compound; space group; case; measured; functional; remark; result
Sr2CuFeO3Se; P4/nmm; -; ordered moment = 4.07 μB (for Fe, 1.5 K, neutron powder diffraction); SOGGA; -; "density of states within about 0.4 eV of the Fermi level 0.371 states/eV per atom; spin polarisation near the Fermi level -65.56 %; largest spin moment on one atom 3.480 μB"
tetragonal Nb8Ru; I4/mmm, tetragonal; uniaxial strain ∥ [100]: +0.5%; -; r2SCAN; -; volume 17.4 Å³ per atom
tetragonal MnTe; P4/nmm, tetragonal; -; MnTe (NiAs type, P63/mmc): ordered moment = 5 μB (for Mn); HSE06; not the ground state; "density of states within about 0.2 eV of the Fermi level 0.425 states/eV per atom; spin polarisation near the Fermi level -27.01 %; largest spin moment on one atom 4.037 μB"
trigonal Hf2MoSiC4; P3m1, trigonal; P3m1 ordered phase, 40% dissimilar pairs; -; PBEsol; -; density of states within about 0.4 eV of the Fermi level 0.301 states/eV per atom
Hf5Zn4Al; P4/mmm; -; -; PBEsol+SOC; doubtful; density of states within about 0.2 eV of the Fermi level 0.433 states/eV per atom
orthorhombic Ga6AlP3As4; Imm2, orthorhombic; -; -; PET-MAD-S 1.6 (machine-learned potential); without LO-TO splitting; highest zone-center phonon frequency 396 cm⁻¹
monoclinic La3Te2S2; C2/m, monoclinic; -; -; PBEsol; -; formation energy -1.83 eV per atom
tetragonal Rb2MoOCl5; I4mm, tetragonal; +2% biaxial strain parallel to (110), zero out-of-plane strain; -; r2SCAN; doubtful; mean electron effective mass 2.16 electron masses
Mn3Si; Fm-3m; -; ordered moment = 0.19 μB (DO3, for Mn, A,C site); LDA; -; "density of states within about 0.2 eV of the Fermi level 1.223 states/eV per atom; mean Fermi velocity 1.719 10⁵ m/s; spin polarisation near the Fermi level 47.89 %; largest spin moment on one atom 1.678 μB"
Ba2Y2O5; P4/mmm; -; -; TM; -; volume 17.9 Å³ per atom
monoclinic ZnAsP; C2, monoclinic; -; -; PBEsol; -; mean distance from the Zn site to its 7 nearest neighbours 2.847 Å
orthorhombic Sc6Zn4CdSi; Cmmm, orthorhombic; -; -; PET-MAD-S 1.6 (machine-learned potential); -; formation energy -0.46 eV per atom
Bi4As2Te3; P-3m1; -; -; SevenNet-l3i5+D3(BJ) (machine-learned potential); -; "shear modulus (Hill average) 19.05 GPa; Young's modulus (Hill average) 50.26 GPa; elastic constant C11 72.01 GPa; elastic constant C12 27.44 GPa; elastic constant C13 38.06 GPa; elastic constant C33 65.95 GPa"
tetragonal Na2AgPS4; I-4, tetragonal; -; -; PET-MAD-S 1.6 (machine-learned potential); -; "elastic constant C44 12.04 GPa; Poisson's ratio (Hill average) 0.357; longitudinal speed of sound in a polycrystal 4.077 km/s; transverse speed of sound in a polycrystal 1.920 km/s; elastic Debye temperature 229.3 K"
Ta3Nb2Pt; Cmmm; -; -; LAK; -; density of states within about 0.2 eV of the Fermi level 0.713 states/eV per atom
α-Mg2C3; -; +2% (001) biaxial strain; -; PBEsol; -; mean electron effective mass 0.46 electron masses
Mg4Sc5Ni; P4/mmm; -1% uniaxial strain along [001]; -; HSE06; -; theoretical band gap 0.00 eV
Sn4SO7; R3; +3% shear strain between [0001] and [1-100]; -; r2SCAN; -; theoretical smallest direct gap 0.899 eV
monoclinic Ti3PtSi4; Pm, monoclinic; -; -; LDA; -; density of states within about 0.2 eV of the Fermi level 0.630 states/eV per atom
rhombohedral C3H12GaN; R3m, rhombohedral; under an applied pressure of 2 GPa; C3H12GaN (R3m) at ambient pressure: a = 9.297, c = 6.665 Å (150 K, diffraction); HSE06+D3; -; "lattice constant a 8.720 Å; lattice constant c 6.289 Å; density 1.586 g/cm³; mean distance to the nearest neighbour 1.221 Å; shortest distance from H to its first shell of neighbours 1.089 Å; longest distance from H to its first shell of neighbours 1.555 Å"
cubic Ba2CoMoO6; Fm-3m, cubic; -; ordered moment = 2 μB (for Co, 4 K, neutron diffraction); LDA; -; "density of states within about 0.2 eV of the Fermi level 0.433 states/eV per atom; spin polarisation near the Fermi level -89.33 %; largest spin moment on one atom 2.574 μB"
Fr2NaLiS2; P-4m2; -; -; r2SCAN; -; theoretical smallest direct gap 2.814 eV
trigonal HfTi2Te6; P-31m, trigonal; P-31m ordered phase, 33% dissimilar pairs; -; HSE06+D3(BJ); -; theoretical band gap 0.00 eV
trigonal Pb4Mg2Se5Te; P-3m1, trigonal; +1.2% (11-20) biaxial strain; -; PBEsol; doubtful: the gap is so narrow that the bands may be inverted; hole mass (harmonic mean over directions) 0.137 m_e
trigonal La2SiBr2; P-3m1, trigonal; -; -; r²SCAN+D3(BJ); -; mean electron effective mass 0.35 electron masses
rhombohedral KMg4As3; R-3m, rhombohedral; -; -; r2SCAN; -; mean electron effective mass 0.17 electron masses
Fe13Ga3; Amm2; at 5 GPa; -; PBEsol; -; volume 11.1 Å³ per atom
monoclinic WReS2Te2; Cm, monoclinic; under an applied pressure of 2 GPa; -; BEEF-vdW; -; volume 21.6 Å³ per atom
orthorhombic MgCdHg2Se4; Pmm2, orthorhombic; -; -; HSE06; -; volume 28.6 Å³ per atom
monoclinic MoCu3RuNi3; Cm, monoclinic; -; -; SevenNet-0 (machine-learned potential); -; "shear modulus (Hill average) 48.81 GPa; Young's modulus (Hill average) 135.4 GPa; highest zone-centre vibration of the computed cell 295.5 cm⁻¹; energy relative to the Pmm2 order -7.235 meV/atom; Poisson's ratio (Hill average) 0.387; longitudinal speed of sound in a polycrystal 5.270 km/s"
LaYScGaC; Pmmm; -; -; PBEsol; -; density of states within about 0.4 eV of the Fermi level 0.563 states/eV per atom
Ti4ZrTe10; P-3m1; -; -; r²SCAN+D3(BJ); -; "density 6.243 g/cm³; mean distance to the nearest neighbour 2.791 Å; lattice constant a 3.824 Å; lattice constant c 32.75 Å; mean distance from the Te site to its 3 nearest neighbours 2.791 Å"